Computed values

HSE06+D3(BJ) gives SOBr2 (P2_1/m, monoclinic) an E_form of -0.57 eV atom⁻¹.

LDA gives Si2GeC (Cm, monoclinic) a volume of 13.1 Å³/atom.

WC predicts that double perovskite Cs2NaScBr6 has a calculated smallest direct gap of 3.138 eV.

HSE06 gives MgCdHgZnS4 (Pm) a mean distance between the sulfur site and the 4 closest atoms of 2.479 angstrom.

rVV10 gives Hf3S5Te (R3, rhombohedral) a hole effective mass (harmonic mean over directions) of 0.415 m₀, a polycrystalline shear modulus in the Voigt-Reuss-Hill approximation of 21.70 GPa, a Young's modulus (Voigt–Reuss–Hill average) of 53.55 GPa, an elastic modulus C11 of 119.7 GPa, an elastic modulus C12 of 23.35 GPa and an elastic modulus C13 of 9.27 GPa.

HSE06 gives ordered Ga0.5Al0.5O (R-3m, rhombohedral) (-1.2% uniaxial deformation along [1-100]) a lowest zone-center optical phonon frequency (negative if imaginary) of 119.7 1/cm.

PBEsol predicts that CdGaAsS (R3m, rhombohedral) (-1% equibiaxial strain in (0001)) has an elastic strain energy of 2.478 meV/atom and an average of the two in-plane principal stresses (tension taken as positive) of -1.310 GPa.

PET-OMAD-S+D3(BJ) (machine-learned potential) predicts that KLaAg2I6 (R3, rhombohedral) (remark: without LO-TO splitting) has a highest-frequency Γ mode without LO–TO splitting of 137 1/cm.

HSE06 predicts that BiSb3 (R-3m, rhombohedral) has a lowest zone-center optical phonon frequency (negative if imaginary) of 38.53 1/cm.

HSE12 gives GaBNAs (Pmc21) a calculated smallest direct gap of 0.908 eV.

r²SCAN gives Y2CoNiSe6 (R-3, rhombohedral) a near-Fermi-level density of states (DOS, window half-width ≈ 0.4 eV) of 0.461 states/eV per atom and a maximum phonon frequency at Γ (simulation cell) of 226.0 1/cm.

PBEsol predicts that Cs2VI3F (Immm, orthorhombic) (+1% uniaxial deformation along [010]) has a near-Fermi-level density of states (DOS, window half-width ≈ 0.2 eV) of 0.405 states/eV per atom, a spin polarisation of the electronic states near the Fermi level of 100 %, a largest single-site spin moment (m_max) of 2.321 μ_B, an elastic strain energy of 0.304 meV/atom and a stress along the uniaxial loading direction (positive for tension) of 0.371 GPa.

PBEsol predicts that antiperovskite Mn4N (Pm-3m, cubic) (+1% uniaxial deformation along [001]) (remark: doubtful) has a magnetization M of 0.31 μB per atom. Experiment gives unstrained Mn4N (Pm-3m) a saturation moment per atom of 0.22 μB.

v2-sregTM gives AgAl5 (P-1, triclinic) a near-Fermi-level density of states (DOS, window half-width ≈ 0.2 eV) of 0.331 states/eV per atom.

AM05 gives L12 TiPd3 (Pm-3m, cubic) (+1.5% (111) biaxial strain, out-of-plane dimension fixed) an average band velocity magnitude at EF of 1.874 10⁵ m/s.

PET-OMAD-S (machine-learned potential) predicts that Sc2Y (I4/mmm, tetragonal) has an E_form of 0.06 eV atom⁻¹.

SCAN predicts that SrCO3 (R3m) has a hole effective mass (harmonic mean over directions) of 1.832 m₀.

PET-OMat-S+D3(BJ) (machine-learned potential) predicts that ordered Sc0.2Al0.8N (I-4m2, tetragonal) has an elastic modulus C44 of 99.32 GPa, a ν (Hill average) of 0.291, a longitudinal acoustic velocity (polycrystalline average) of 9.556 km s⁻¹, a polycrystalline transverse sound velocity of 5.185 km s⁻¹ and a θD^el of 770.9 K.

rVV10 gives YInI4 (C2/m) a lowest zone-center optical phonon frequency (negative if imaginary) of 28.72 1/cm.

HISS predicts that ordered Ta0.5Nb0.5Mo2 (P-3m1, trigonal) has a calculated band gap of 0.00 eV.

HISS gives Sr2Cd2SiGe (P4mm) (on the lattice of Sr2Mg2SiGe) a near-Fermi-level density of states (DOS, window half-width ≈ 0.2 eV) of 0.115 states/eV per atom.

HSE06 gives AgPS (Pnma, orthorhombic) a maximum first-shell bond length around silver of 2.611 angstrom.

r²SCAN gives BeHg2S3 (Imm2) (remark: without LO-TO splitting) a highest-frequency Γ mode without LO–TO splitting of 535 1/cm.

LDA (VWN) gives V4PdZn (P4/mmm) (on the lattice of V4NiZn) a near-Fermi-level density of states (DOS, window half-width ≈ 0.2 eV) of 0.976 states/eV per atom.

PET-OMAD-S (machine-learned potential) predicts that Ga2AlN3 (I-4m2) (at 10 GPa) has a lattice thermal conductivity (κxx + κyy + κzz)/3 at 300 K of 134.9 W/(m·K), a lattice thermal conductivity perpendicular to the c axis at 300 K of 149.2 W/(m·K) and an average lattice thermal conductivity of the isotopically pure crystal at 300 K of 149.3 W/(m·K).

r²SCAN predicts that Nb3WO8 (Pm-3m, cubic) (+0.8% uniaxial deformation along [111]) has a near-Fermi-level density of states (DOS, window half-width ≈ 0.4 eV) of 1.091 states/eV per atom, an elastic strain energy of 0.210 meV/atom and a stress along the uniaxial loading direction (positive for tension) of 1.076 GPa.

MS0 predicts that HfTi2Al4 (I4/mmm) has an E_form of -0.40 eV atom⁻¹.

PBEsol predicts that Ta5Ru3 (P4/mmm, tetragonal) has an E_form of -0.26 eV atom⁻¹.

PBEsol predicts that K2LuTlI6 (R3, rhombohedral) has an elastic modulus C13 of 10.73 GPa, an elastic modulus C33 of 12.29 GPa, an elastic modulus C44 of 6.03 GPa, a ν (Hill average) of 0.365, a longitudinal acoustic velocity (polycrystalline average) of 1.984 km s⁻¹ and a polycrystalline transverse sound velocity of 0.914 km s⁻¹.

PET-MAD-S 1.6 (machine-learned potential) predicts that Ca2MgAl3 (R-3m, rhombohedral) has a polycrystalline shear modulus in the Voigt-Reuss-Hill approximation of 33.67 GPa, a Young's modulus (Voigt–Reuss–Hill average) of 80.85 GPa, an elastic modulus C11 of 88.48 GPa, an elastic modulus C12 of 23.27 GPa, an elastic modulus C13 of 21.12 GPa and an elastic modulus C33 of 97.45 GPa.

MACE-MPA-0+D3(BJ) (machine-learned potential) predicts that MgTeO4 (I-4) has a volume of 20.8 Å³/atom.

r²SCAN predicts that PdCu2 (I4/mmm, tetragonal) has a volume of 12.6 Å³/atom.